Computed values

ordered Sr₀.₅Ca₀.₅Si₀.₇₅Ge₀.₂₅N (Pm, No. 6) was studied in HISS, where its calculated E_gap equals 0.00 eV.

BN (P6̄m2, No. 187) (+3% [11̄00] uniaxial strain, lateral dimensions fixed) was studied in r²SCAN+rVV10, where its electron effective mass equals 0.73 m_0.

Within r2SCAN, Li₂RuO₃ (Immm, No. 71) is found to have a cell volume per atom of 8.7 Å^3/atom.

PtPdHgIn (Pmmm, No. 47) (at 4 gigapascals) was studied in WC, where its average DOS within approximately ±0.2 eV of the Fermi level equals 0.426 states/eV per atom and its mean Fermi velocity ⟨vF⟩ equals 6.860 10⁵ m/s.

AgAu₂CuIn₂ (P3m1, No. 156) was studied in PET-OMat-S (machine-learned potential), where its E_form equals -0.03 eV/atom.

Within r2SCAN, TaAs₂ (C2/m, No. 12) (-2% biaxial strain parallel to (001)) is found to have a strain energy per atom of 14.89 meV atom⁻¹ and an average in-plane normal stress (+ tensile, − compressive) of -6.703 GPa.

Within r2SCAN, V3Se2Te4 (P3m1) (spins ferromagnetic) is found to have a calculated E_gap of 0.00 eV.

C18H15ClF3NO (P1) was studied in DD-RSH-CAM, where its calculated smallest direct gap equals 6.412 eV.

Within r²SCAN+D3(BJ), CN₆O (Pnma, No. 62) (+0.75% biaxial strain parallel to (001)) (remark: doubtful) is found to have a harmonic mean of the directional hole effective masses of 3.278 m_0.

Rh₂GaAs (Pmc2₁, No. 26) was studied in r2SCAN, where its average DOS within approximately ±0.2 eV of the Fermi level equals 0.450 states/eV per atom.

Within HSE06, SrRuTeO₆ (P312, No. 149) (-0.75% biaxial strain parallel to (0001)) is found to have a cell volume per atom of 14.0 Å^3/atom.

Within PBEsol+DMFT, MnPt₇Si₂ (I4/mmm, No. 139) is found to have a long-time d-shell moment in the paramagnet (maximum over sites) of 4.044 Bohr magnetons and a largest instantaneous d-shell magnetic moment of 4.138 Bohr magnetons.

Ga₆AsP₅ (C222, No. 21) (under uniaxial strain of +0.8% in the [010] direction) was studied in HSE06, where its calculated smallest direct gap equals 2.180 eV.

Within HSE06, TlC₄O₂F₂ (P1̄, No. 2) (under uniaxial strain of +1.5% in the [010] direction) (remark: doubtful: it relaxed to a cell whose proportions differ from the given one's by over 8%) is found to have a cell volume per atom of 14.9 Å^3/atom. Experimentally, unstrained TlC4O2F2 (P-1) has a volume of 13.59 Å³/atom (293 K, diffraction).

ordered Ga₀.₅Al₀.₅P₀.₂₅As₀.₇₅ (P3m1, No. 156) was studied in SCAN, where its cell volume per atom equals 22.2 Å^3/atom.

Ti₂RuNi₂Ga₅ (P4/mmm, No. 123) was studied in r2SCAN, where its average DOS within approximately ±0.2 eV of the Fermi level equals 0.477 states/eV per atom.

SrCaY4O8 (Amm2) was studied in HSE06, where its calculated E_gap equals 4.72 eV.

PbZn₃SSe₃ (Pmm2, No. 25) was studied in r2SCAN, where its cell volume per atom equals 25.2 Å^3/atom.

HfZr2S3Se3 (R3) was studied in rev-vdW-DF2, where its harmonic mean of the directional hole effective masses equals 0.291 m_0.

Within PBEsol, Co₂Pd₂Cu (I4mm, No. 107) is found to have an elastic modulus C11 of 328.1 GPa, an elastic modulus C12 of 112.0 GPa, an elastic modulus C13 of 178.6 GPa, an elastic modulus C33 of 247.7 GPa, an elastic modulus C44 of 113.9 GPa and a Voigt-Reuss-Hill Poisson ratio ν_VRH of 0.330.

Within TM, HT-TiPtGe (Pnma) (+4.5% shear strain between [001] and [100]) (remark: doubtful: the average over energy may be far from the value at the Fermi level itself, and can even change the other way) is found to have an average DOS within approximately ±0.4 eV of the Fermi level of 0.455 states/eV per atom.

Within HSE06+D3, COSe (R3m, No. 160) (at 4 gigapascals) is found to have a calculated smallest direct gap of 4.731 eV and a harmonic mean of the directional hole effective masses of 1.548 m_0.

Within HSE06+D3(BJ), C₄Cl₄S₃ (P1̄, No. 2) (at 4.5 gigapascals) is found to have an electron effective mass of 0.94 m_0.

Within HSE06@PBE, a two-dimensional structure of ordered In₀.₇₅Ga₀.₂₅Te (uniaxial Δa/a0 = +1.5% at fixed transverse dimensions, with a the shortest lattice vector) is found to have a calculated smallest direct gap of 1.839 eV.